At the MEAM (force field) level, hcp Li [P63/mmc] (+2.4% biaxial strain in the (11-20) plane) shows an atomic volume of 22 Å³ per atom. When unstrained Li (P63/mmc) is measured, the volume is 21.34 Å³/atom (78 K, diffraction).
According to GGA-PBEsol, HgZnSeTe [Pmm2, No. 25] has an atomic volume of 28 Å³ per atom.
According to PET-OMAD-S+D3(BJ) (machine-learned potential), MoCr2Si6 (molybdenum chromium silicide) [C222, No. 21] ((001) biaxial strain, ε = -0.8%) has an atomic volume of 12 Å³ per atom.
At the DFT-LDA level, L10 NiCu shows an atomic volume of 10 Å³ per atom.
According to GGA-PBE, CaPbHf2O6 [Amm2] has an atomic volume of 14 Å³ per atom.
At the GGA-PBEsol level, Li6CS [P-6m2, No. 187] shows an atomic volume of 12 Å³ per atom.
At the PBEsol+U level, rutile SnO2 (under 4.5 GPa) shows an atomic volume of 12 Å³ per atom. As measured, SnO2 (P42/mnm) at ambient pressure has a volume of 11.91 Å³/atom (diffraction).
According to GGA-PBEsol, the Li-Au-Ga compound Li2AuGa [F-43m, No. 216] has an atomic volume of 15 Å³ per atom. In the lab, it shows a volume of 14.81 Å³/atom (diffraction).
According to SevenNet-0 (machine-learned potential), LiAlO2 [R3m] (at 4.5 GPa) has an atomic volume of 9 Å³ per atom. Measurements on LiAlO2 (P41212) at ambient pressure find a volume of 10.52 Å³/atom (diffraction).
At the MACE-MPA-0 (machine-learned potential) level, Co2Ni2CuPd [P3m1] (-2% uniaxial strain along [0001]) shows an atomic volume of 12 Å³ per atom.
According to GGA-PBE, T′-La2PdO4 [I4/mmm, No. 139] (under 2 GPa) has an atomic volume of 15 Å³ per atom. In experiments on La2PdO4 (I4/mmm) at ambient pressure, the volume is 14.82 Å³/atom (diffraction).
At the MS2 level, LaAlPAs [P3m1, No. 156] shows an atomic volume of 28 Å³ per atom.
At the GFN1-xTB (tight binding) level, GeSi6C [Pm, No. 6] ((010) biaxial strain, ε = +2%) shows an atomic volume of 20 Å³ per atom.
According to MACE-MPA-0 (machine-learned potential), Pt3As2Se2 [I2_13, No. 199] has an atomic volume of 19 Å³ per atom.
According to r2SCAN meta-GGA, rock salt KI has an atomic volume of 45 Å³ per atom. In the lab, it shows a volume of 43.78 Å³/atom (diffraction).
At the GGA-PBEsol level, PtPdSi2 (platinum palladium silicide) [Pmn2_1, No. 31] shows an atomic volume of 15 Å³ per atom.
According to r2SCAN+D3(BJ), Si2CGe [P3m1] has an atomic volume of 15 Å³ per atom.
According to TPSS, In4N3As [Pmm2, No. 25] (under 10 GPa) has an atomic volume of 17 Å³ per atom.
At the LAK level, tetragonal BaTiO3 [P4mm] shows an atomic volume of 13 Å³ per atom. Measurements on it find a volume of 12.86 Å³/atom (diffraction).
At the GGA-PBEsol level, NiFe [P-6m2] (-0.8% uniaxial strain along [1-100]) shows an atomic volume of 11 Å³ per atom. Measurements on unstrained NiFe (P4/mmm) find a volume of 11.49 Å³/atom (diffraction).
At the GGA-PBEsol level, sigma-Ta2Al [P4_2/mnm, No. 136] (+0.5% axial strain in the [110] direction) shows an atomic volume of 17 Å³ per atom.
At the PET-OMat-S (machine-learned potential) level, YTaO4 (yttrium tantalum oxide) [P-4m2, No. 115] (under 3 GPa) shows an atomic volume of 11 Å³ per atom. Experiment gives YTaO4 (P2/c) at ambient pressure a volume of 12.25 Å³/atom (diffraction).
At the MACE-MPA-0+D3(BJ) (machine-learned potential) level, Bi2Te2S [R3m, No. 160] shows an atomic volume of 31 Å³ per atom. When Bi2Te2S (R-3m) is measured, the volume is 32.29 Å³/atom (diffraction).
At the MACE-MPA-0 (machine-learned potential) level, MgTi4O8 [R-3m] (+0.5% biaxial strain in the (0001) plane) shows an atomic volume of 12 Å³ per atom.
At the rev-vdW-DF2 level, InGaSe2 (indium gallium selenide) [P6_3mc, No. 186] ((0001) biaxial strain, ε = -1%) shows an atomic volume of 27 Å³ per atom.
According to GGA-PBEsol, Sc3Al2InN6 (scandium aluminum indium nitride) [C2/m, No. 12] ((001) biaxial strain, ε = +3%) has an atomic volume of 11 Å³ per atom.
According to GGA-PBEsol, the Ni-Fe compound NiFe9 [P-6m2, No. 187] has an atomic volume of 10 Å³ per atom.
According to PET-MAD-S 1.6 (machine-learned potential), GeSi3C3Sn [Pmm2, No. 25] (-3% axial strain in the [100] direction) has an atomic volume of 13 Å³ per atom.
At the DFT-LDA level, Ti2NbN3 (titanium niobium nitride) [I4/mmm, No. 139] ((001) biaxial strain, ε = +1.5%) shows an atomic volume of 10 Å³ per atom.
According to PBE+D3(BJ), CaMgCl4 (calcium magnesium chloride) [C2/m, No. 12] (+2% axial strain in the [010] direction) has an atomic volume of 25 Å³ per atom.
At the PET-OMat-S (machine-learned potential) level, spinel MgRh2O4 (-3% axial strain in the [001] direction) shows an atomic volume of 11 Å³ per atom. In experiments on unstrained MgRh2O4 (Fd-3m), the volume is 11.08 Å³/atom (diffraction).
According to PET-OMAD-S+D3(BJ) (machine-learned potential), W4Se5Te3 [Cm, No. 8] ((100) biaxial strain, ε = -0.8%) has an atomic volume of 20 Å³ per atom.